MgHgS₂ in No. 160, -0.8% uniaxial strain along [11-20] by LDA → min. optical phonon freq. at Γ (imag. as negative) 42.70 cm^-1
GaAl₅P₃As₃ in No. 8 by PET-MAD-S 1.6 (machine-learned potential) → incompressibility 73 GPa
ZB InAs, +3% biaxial strain in the (110) plane by PBE → calculated electronic band gap 0.00 eV [expt.: unstrained InAs (F-43m): band gap = 0.36 eV]
CrAl₅ in No. 182, -0.75% biaxial strain in the (0001) plane by PBE → strain perpendicular to the (0001) plane 0.317 %
Cs₂PbBrI₅ in No. 107 by r2SCAN → D_calc 4.812 g/cm^3, average nearest-neighbour interatomic distance 3.195 Å, lattice parameter a 8.309 Å, cell parameter along the c axis 11.87 Å, ⟨d⟩ from the Pb site to its 6 NNs 2.947 Å
Sn₆C₅ in No. 12 by PBE+D3 → average volume per atom 15.8 Å³/atom
PtCoO₂ delafossite, -2.25% biaxial strain in the (0001) plane by PBE → average volume per atom 10.2 Å³/atom
Ag₅CuSn₂ in No. 25, +1.2% uniaxial strain along [100] by PBE → average volume per atom 18.7 Å³/atom
Gd₃Fe₄Ge₄ in No. 71 by PBE+U → calculated E_CBM − E_VBM over the mesh k-points only (may exceed the true E_g, taken as 0 if below 0.1 eV) 0.00 eV
LiAc₄HgGe₂ in No. 166, +3% uniaxial strain along [0001] by WC → near-Fermi-level density of states (DOS, window half-width ≈ 0.2 eV) 0.994 states/eV per atom
GeSiC₂ in No. 187, +1% uniaxial strain along [0001], other dimensions held by vdW-DF-cx → conduction-band effective mass 0.40 m₀
InGaAl₂O₆ in No. 8, -2% uniaxial strain along [100] by PBE → calculated lowest direct band-gap energy E_dir 2.227 eV
GaSc₃O₆ in No. 146 by PBEsol (remark: doubtful) → harmonic mean of the directional hole effective masses 1.558 m₀
FePt2Ni in P4/mmm, +3% biaxial strain in the (110) plane by PBEsol → average volume per atom 13.7 Å³/atom
Sc₃InAlN₅ in No. 8 by r²SCAN+rVV10 (remark: doubtful: it includes the strain energy of another functional's geometry) → heat of formation -1.60 eV atom⁻¹
Sb₅GaN₄As₂ in No. 157, on the lattice of In5GaN4As2 by PBEsol → near-Fermi-level density of states (DOS, window half-width ≈ 0.4 eV) 0.484 states/eV per atom
Sr₂NbTiO₆ in No. 123, at 12 GPa by PBEsol → average volume per atom 11.7 Å³/atom
VMoS₃Se in No. 156, on the lattice of TaMoS3Se by r²SCAN+rVV10 → magnetization M 0.16 μB per atom
In2PSb in P3m1 by WC → heat of formation -0.09 eV atom⁻¹
In₃PSb₂ in No. 119 by PBEsol → heat of formation -0.08 eV atom⁻¹
Hf₂ZrGeO₈ in No. 25 by PBEsol (remark: doubtful: it includes the strain energy of another functional's geometry) → heat of formation -3.12 eV atom⁻¹
Zn5S4Se in R3m, +1% uniaxial strain along [0001] by revTPSS → calculated electronic band gap 1.75 eV
CoAg in No. 187, -3.6% uniaxial strain along [11-20] by PBE → near-Fermi-level density of states (DOS, window half-width ≈ 0.2 eV) 1.099 states/eV per atom, avg. Fermi velocity v_F 3.043 10⁵ m/s, spin polarization around the Fermi energy -74.03 %, maximum local spin moment 1.796 Bohr magnetons
TaP in I41md by LDA → elastic constant C44 116.1 GPa, Poisson's ratio (Hill) 0.270, polycrystalline longitudinal elastic wave velocity v_l 5.832 km s⁻¹, speed of sound (shear waves, polycrystal) 3.276 km s⁻¹, Debye temperature from elastic constants 437.3 K